Cd6SSe4Te (Cm) by CAM-B3LYP => calculated widest gap near the Fermi level 3.929 eV, calculated gap between filled and empty levels 3.929 eV
SrMoF6 (P312), neutral Li interstitial, 24-atom cell by HSE06 => calculated widest gap near the Fermi level 3.984 eV, calculated gap between filled and empty levels 0.000 eV, net spin moment of the cell 7 μB, largest spin moment on one atom 1.506 μB
CsGaS3 (P2_1/c) by HSE06 => calculated widest gap near the Fermi level 3.638 eV, calculated gap between filled and empty levels 3.638 eV; vs experiment: optical gap = 2.78 eV (at an unstated temperature, by diffuse reflectance spectroscopy, on a powder)
PbCO2Cl (C2/m), B substituting for C, 1 in 8 by DD-r2SCANH => calculated widest gap near the Fermi level 3.517 eV, calculated gap between filled and empty levels 3.517 eV, net spin moment of the cell 1 μB, largest spin moment on one atom 0.120 μB
CrNaO6Si2 (C2/c), neutral sodium monovacancy (V_Na), calculated in a cell of 40 atoms by HSE06 => calculated widest gap near the Fermi level 3.663 eV, net spin moment of the cell 11 μB, largest spin moment on one atom 2.571 μB
Ga5P4Sb (R3m) by HSE06 => calculated widest gap near the Fermi level 0.650 eV, calculated gap between filled and empty levels 0.650 eV
Al3As3InP (P3m1), neutral aluminum monovacancy (V_Al) (site 1 of 3), calculated in a cell of 32 atoms by DD-RSH-CAM (remark: doubtful: the moment doesn't fit the electron count, so bands are partly filled on this k-mesh) => calculated widest gap near the Fermi level 0.873 eV, calculated gap between filled and empty levels 0.000 eV, net spin moment of the cell 2 μB, largest spin moment on one atom 0.253 μB
Cd2SeTe2Zn (I-4m2), neutral antisite tellurium on the selenium sublattice (Te_Se), calculated in a cell of 30 atoms by HSE06 => calculated widest gap near the Fermi level 1.575 eV, calculated gap between filled and empty levels 1.575 eV
chalcopyrite ZnSnP2 (I-42d), Ru substituting for Zn, 1 in 8 by r²SCAN => calculated widest gap near the Fermi level 0.417 eV, calculated gap between filled and empty levels 0.000 eV; vs experiment: undoped ZnSnP2 (I-42d): band gap = 1.67 eV (295 K, band-to-band photoluminescence)
GaN8Sc7 (C2/m), neutral scandium monovacancy (V_Sc) (site 2 of 4), calculated in a cell of 32 atoms by r²SCAN (remark: doubtful: the moment doesn't fit the electron count, so bands are partly filled on this k-mesh) => calculated widest gap near the Fermi level 0.959 eV, calculated gap between filled and empty levels 0.000 eV
cation-ordered rock-salt trilithium niobate, gallium-for-niobium substitution (Ga_Nb), 1-in-4 replacement by HSE06 => calculated widest gap near the Fermi level 3.389 eV, calculated gap between filled and empty levels 2.106 eV, net spin moment of the cell 2 μB, largest spin moment on one atom 0.603 μB
F7NiRb3 (P4/mbm), neutral interstitial rubidium (Rb_i), calculated in a cell of 44 atoms by HSE06 => calculated widest gap near the Fermi level 1.193 eV, calculated gap between filled and empty levels 0.330 eV, net spin moment of the cell 1 μB, largest spin moment on one atom 0.833 μB
BaBeHP (P3m1), gallium-for-beryllium substitution (Ga_Be), 1-in-9 replacement by LDA => calculated widest gap near the Fermi level 0.913 eV, calculated gap between filled and empty levels 0.000 eV
Mg2SiO4 (dimagnesium silicate) (Cmc2_1), zirconium-for-magnesium substitution (Zr_Mg) (4-fold site), 1-in-12 replacement by r²SCAN => calculated widest gap near the Fermi level 4.872 eV, calculated gap between filled and empty levels 0.091 eV; vs experiment: undoped Mg2SiO4 (forsterite, Pnma): band gap = 8.7 eV (300 K, normal-incidence specular reflectance)
Bi2S4Sr (R-3m) by rVV10 => calculated widest gap near the Fermi level 0.869 eV, calculated gap between filled and empty levels 0.869 eV
BrILi2 (Cm), selenium-for-bromine substitution (Se_Br) (site 1 of 2), 1-in-12 replacement by LDA => calculated widest gap near the Fermi level 3.371 eV, calculated gap between filled and empty levels 0.183 eV
Cr2Si2O7 (C2/m) by HSE06 (remark: not the ground state) => calculated widest gap near the Fermi level 4.072 eV, calculated gap between filled and empty levels 4.072 eV, largest spin moment on one atom 2.883 μB
AcAlS3 (C2/m), Te substituting for S (next to 2 Al), 1 in 18 by HSE06 => calculated widest gap near the Fermi level 2.591 eV, calculated gap between filled and empty levels 2.591 eV
Ag2GeHgTe4 (I-4), neutral silver monovacancy (V_Ag) (site 2 of 2), calculated in a cell of 32 atoms by HSE06 => calculated widest gap near the Fermi level 0.730 eV, calculated gap between filled and empty levels 0.000 eV
Cs2Sr2AsSb (P4mm), neutral Cs-on-Sr antisite, 24-atom cell by HSE06 (remark: doubtful: the k-mesh, or the interpolation on it, may be too coarse) => calculated widest gap near the Fermi level 0.995 eV
CuWO4 (cupric tungstate) (P2_1/c) by HSEsol (remark: not the ground state) => calculated widest gap near the Fermi level 1.902 eV, calculated gap between filled and empty levels 1.902 eV, largest spin moment on one atom 0.771 μB; vs experiment: CuWO4 (P-1): ordered moment = 0.67 μB (for Cu); CuWO4 (phase not stated): band gap = 2.3 eV (approximate, n-type)
Ba2LaNbO6 (C2/m), antimony-for-niobium substitution (Sb_Nb), 1-in-4 replacement by DD-r2SCANH => calculated widest gap near the Fermi level 5.528 eV, calculated gap between filled and empty levels 5.528 eV
chalcopyrite silver gallium disulfide (I-42d), sodium-for-gallium substitution (Na_Ga), 1-in-10 replacement by r2SCAN+SOC => calculated widest gap near the Fermi level 1.557 eV, calculated gap between filled and empty levels 0.000 eV; vs experiment: undoped AgGaS2 (chalcopyrite, I-42d): band gap = 2.6 eV (direct, approximate)
alpha-Ga4GeO8 by HSE06 => calculated widest gap near the Fermi level 4.249 eV, calculated gap between filled and empty levels 4.249 eV